Cu2USi2 (space group I4/mmm)
functional: HSE12
largest spin moment on one atom: 2.536 μB
observed: ordered moment 2 μB (for U, neutron powder diffraction)

NiRb2Cl5 (space group I4mm)
functional: LDA
largest spin moment on one atom: 0.600 μB
hole mass (harmonic mean over directions): 1.853 m_e

H4CrO2Cl2 (space group C2/m), up-up-down magnetic order
functional: r2SCAN
largest spin moment on one atom: 3.069 μB
energy relative to the parallel start: -5.127 meV per Cr atom

CrRbSe2O8 (space group P-3), in the RbCrS2O8 lattice
functional: HSE06
largest spin moment on one atom: 2.849 μB

CuMoO4 (space group C2/c)
functional: r2SCAN
largest spin moment on one atom: 0.650 μB

Ca2MgRhO6 (space group R-3), -3.6% biaxial strain in the (0001) plane
functional: HSE06
remark: not the ground state
largest spin moment on one atom: 1.579 μB

TaMnSe5 (space group P21/m), +1.5% uniaxial strain along [010]
functional: HSE12s
remark: not the ground state
largest spin moment on one atom: 4.272 μB

C14H22CuN4 (space group P-1), 0.5 GPa
functional: LDA
largest spin moment on one atom: 0.482 μB

FeSbO4 (space group I4_1md), -2.4% isotropic strain within the (001) plane
functional: HSE06
remark: doubtful: the result may have an error that comes from the set-up or the analysis
largest spin moment on one atom: 4.134 μB

Mn2SnF6 (space group P-31m)
functional: HLE17
largest spin moment on one atom: 4.708 μB

ZnNiSm2O6 (space group C2/m)
functional: HSE06
largest spin moment on one atom: 4.893 μB

OsCl4 (space group Cmmm), +2% isotropic strain within the (001) plane
functional: r²SCAN+rVV10
largest spin moment on one atom: 1.417 μB

SrVF6 (space group R-3m)
functional: BLYP
largest spin moment on one atom: 0.927 μB

FeTi2N (space group P6_3/mmc)
functional: HSE12s
largest spin moment on one atom: 2.671 μB

NiLaO6Br (space group P312)
functional: mBEEF
remark: not the ground state
largest spin moment on one atom: 1.636 μB

CrCsSO6 (space group P312), parallel spins
functional: GAM
largest spin moment on one atom: 1.469 μB

NiCaF5 (space group Immm)
functional: HSE06
largest spin moment on one atom: 0.833 μB

CuV2O6 (space group P-1)
functional: SCAN
largest spin moment on one atom: 0.683 μB
observed: ordered moment 0.72 μB (for Cu, assuming one of two possible magnetic structures, extrapolated to 0 K, by neutron diffraction, on a powder)

WCuBa2O6 (space group I4/mmm)
functional: HSE06
largest spin moment on one atom: 0.774 μB

BaInVF6 (space group P3m1), spins parallel
functional: LDA
largest spin moment on one atom: 1.798 μB

CuAs2O4 (space group P4_2/mbc)
functional: rev-vdW-DF2
largest spin moment on one atom: 0.606 μB

InCrFCl2 (space group P4/mmm), spins up-up-down
functional: r2SCAN
largest spin moment on one atom: 3.089 μB
energy relative to the parallel start: 1.619 meV per Cr atom

WNiSr2O6 (space group I4/m)
functional: mBJ
largest spin moment on one atom: 1.800 μB
observed: ordered moment 1.9 μB (tetragonal B-site ordered double perovskite, for Ni, 1.5 K, neutron powder diffraction)

MoMnF5 (space group C2/c)
functional: rMS-RPBEl
largest spin moment on one atom: 4.605 μB

NpBr4 (space group I4_1/amd)
functional: PBEsol+U
largest spin moment on one atom: 3.258 μB

MoCdF6 (space group R-3)
functional: r2SCAN
largest spin moment on one atom: 1.281 μB

MgMnW2O8 (space group P2), spins parallel
functional: r2SCAN
remark: doubtful: the cell isn't fully relaxed
largest spin moment on one atom: 4.060 μB

VSe (space group Cmcm)
functional: PBEsol
largest spin moment on one atom: 2.000 μB

BiMnLi (space group P4/nmm)
functional: TPSSh
largest spin moment on one atom: 4.147 μB

Mn2KS2 (space group I4/mmm)
functional: PBEsol+SOC
remark: doubtful: the result may owe much to the strain of another method's geometry
largest spin moment on one atom: 1.680 μB

Bi2MgEu (space group I4/mmm)
functional: v2-sregTM
largest spin moment on one atom: 6.516 μB

UO2Br (space group Cmcm), uniaxial ε_[100] = +2.4%, ε_⊥ = 0
functional: r²SCAN+D3(BJ)
largest spin moment on one atom: 0.887 μB
energy relative to the unstrained cell: 13.10 meV/atom
uniaxial stress, positive in tension: 8.133 GPa